DFT results

Sm$_{3}$Co$_{4}$Ge$_{13}$ in No. 223 / r²SCAN / shortest Co–Ge distance: 2.40 Å / nearest-neighbour spacing d(Ge–Ge): 2.69 Å / shortest Sm–Ge distance: 3.08 Å
Hf$_{2}$In$_{3}$ in No. 83 / r²SCAN / Re(ε) at 633 nm: 5.2 / optical dielectric constant (imaginary part, 633 nm): 23
CaMg$_{2}$Zn in No. 63 / r²SCAN / elastic modulus c$_{44}$: 17.9 GPa / elastic modulus c$_{55}$: 44.9 GPa / elastic modulus c$_{66}$: 33.6 GPa
Pd8ZnP2 in C2/m / r²SCAN / Drude plasma frequency: 3.94 eV / √⟨v_F²⟩: 5.22 ×10⁵ m/s / ρ$_{0λ}$ product: 17.7 ×10⁻¹⁶ Ω m² / minimum plasma frequency: 3.49 eV / maximum plasma frequency: 4.51 eV / ρλ along the most favorable axis: 13.6 ×10⁻¹⁶ Ω m²
RbCa$_{2}$Cl$_{5}$ in No. 71 / r²SCAN+rVV10 / effective mass of electrons along the crystallographic a axis: 0.73 mₑ / b-axis electron effective mass: 1.0 mₑ / electron effective mass along c: 1.3 mₑ
LaMgPd$_{5}$P$_{2}$ in No. 123 / r²SCAN / bare intraband plasma frequency ħω_p: 3.49 eV / minimum unscreened plasma energy over polarizations: 2.93 eV / lowest plasmon frequency: 13.18 eV / plasmonic quality factor −ε$_{1}$/ε$_{2}$ at 633 nm: 0.44 / solar absorptance α$_{s}$ (opaque): 41 % / luminous transmittance of a 10 nm thick film: 26 %
BaAg2AlS4 in I222 / r²SCAN (remark: metallic, and in good metals electrons carry most of the heat) / Pugh's ratio B/G: 2.39 / compressional wave velocity: 4.24 km s⁻¹ / transverse elastic wave velocity v$_{t}$: 2.20 km s⁻¹ / Debye-averaged speed of sound: 2.46 km s⁻¹ / T$_{D}$: 258 K / glass limit of κ$_{lat}$: 0.60 W/(m K)
TiMnC in No. 189 / r²SCAN / shortest Mn–C distance: 2.05 Å / shortest Ti–C distance: 2.29 Å
Hf$_{2}$ZrRu$_{3}$ in No. 123, 99Ru Mössbauer spectroscopy / r²SCAN / mean isomer shift δ with respect to metallic ruthenium: -0.08 mm/s
ScFeGe in No. 62 / r²SCAN / maximum integrated spin magnetization within an atomic sphere: 2.74 μB / avg. spin splitting (VBM − 1 eV to VBM): 0.058 eV / mean spin-splitting energy over the first 1 eV of the unoccupied bands: 0.068 eV / maximum spin polarisation of the current: 25 % / min E(other magnetic orders) − min E(altermagnetic orders): 10 meV per magnetic atom; vs observed: ScFeGe (hexagonal Fe2P-type, P-62m): ordered moment = 0.53 μB (single crystal, for Fe, 4 K, single-crystal neutron diffraction)
(Br$_{5}$)(AsF$_{6}$) in No. 15 / r²SCAN+SOC / spin splitting ΔE$_{VB}$: 0.00 meV / spin-splitting parameter α of the valence band: 0.00 eV Å / conduction-band spin splitting: 0.00 meV / conduction band spin splitting parameter α$_{c}$: 0.00 eV Å
LiTl$_{3}$Te$_{2}$S$_{6}$ in No. 12 / r²SCAN / average Bader charge of Li: 0.91 e / average Bader charge of Tl: 0.60 e / average Bader charge of Te: 1.25 e / average Bader charge of S: -0.87 e
La$_{2}$AgAu in No. 26 / r²SCAN / absorption cross section per unit volume of a small sphere in water from 400 to 700 nm: 26 μm²/μm³ / absorption cross section per unit volume of a small sphere in water from 700 to 1350 nm: 5.2 μm²/μm³
InV(BF$_{4}$)F$_{2}$ in No. 1 / r²SCAN+U+rVV10 / pressure derivative of the band gap: 386 meV/GPa / computed bandgap volume deformation potential α$_{V}$: -2.84 eV / computed slope of the minimum direct gap vs. ln(V/V$_{0}$): -3.15 eV / logarithmic derivative of the magnetic moment with respect to volume: 0.01 / K: 7.4 GPa
Au$_{2}$Zn$_{3}$ in No. 164 / r²SCAN / average Bader charge of Au: -0.82 e / average Bader charge of Zn: 0.55 e
Mn$_{3}$Cr$_{2}$Ti(PO$_{4}$)$_{6}$ in No. 1 / r²SCAN+U / energy above the convex hull: 89 meV atom⁻¹ / crystal density: 3.46 g/cm³
Cu2Ta3S6 in Cmc21 / r²SCAN / average Bader charge of Cu: 0.55 e / average Bader charge of Ta: 1.68 e / average Bader charge of S: -1.02 e
Cs2LiEuBr6 in Fm-3m / r²SCAN+rVV10 / average Bader charge of Cs: 0.86 e / average Bader charge of Li: 0.91 e / average Bader charge of Eu: 1.85 e / average Bader charge of Br: -0.75 e
Rb2EuCl5 in Pnma / r²SCAN+rVV10 / rubidium 4p occupation number per atom: 6.0 / band center ε_4p − E$_{VBM}$ of occupied Rb states: -8.24 eV / europium 5d occupation number per atom: 1.7 / europium 4f occupation number per atom: 6.3 / band center ε_4f − E$_{VBM}$ of occupied Eu states: -0.98 eV / chlorine 3p occupation number per atom: 5.5
Ru$_{2}$SbTe$_{3}$ in No. 6 / r²SCAN / L* value: 73 / a* value: 1 / CIE b*: -1 / CIE 1976 a,b chroma: 1
Fe$_{2}$Ni$_{2}$Cu in No. 12 / r²SCAN / Re(ε) at 633 nm: -5.5 / optical dielectric constant (imaginary part, 633 nm): 22
Hf$_{2}$Pd$_{9}$Al in No. 123 / r²SCAN / mean Bader atomic volume of hafnium: 12.3 Å³ / mean Bader atomic volume of palladium: 16.9 Å³ / mean Bader atomic volume of aluminum: 8.1 Å³
La$_{4}$IrNSe$_{2}$ in No. 10 / r²SCAN+rVV10 / absorptive part of the interband relative permittivity at 0.5 eV: 21 / absorptive part of the interband relative permittivity at 0.75 eV: 12 / absorptive part of the interband relative permittivity at 1 eV: 7.2 / absorptive part of the interband relative permittivity at 1.25 eV: 4.5 / absorptive part of the interband relative permittivity at 1.5 eV: 3.6 / absorptive part of the interband relative permittivity at 2 eV: 3.0
RbPSe$_{3}$ in No. 152 / r²SCAN+rVV10 shifted to the HSE06 gap / n$_{∞}$: 2.38 / ion-clamped dielectric constant: 5.66 / index of refraction at 589 nm: 2.63 / long-wavelength refractive-index anisotropy: 0.036 / optical anisotropy Δn (589 nm): 0.035 / direct optical absorption onset E$_{onset}$ at 1 μm⁻¹: 2.39 eV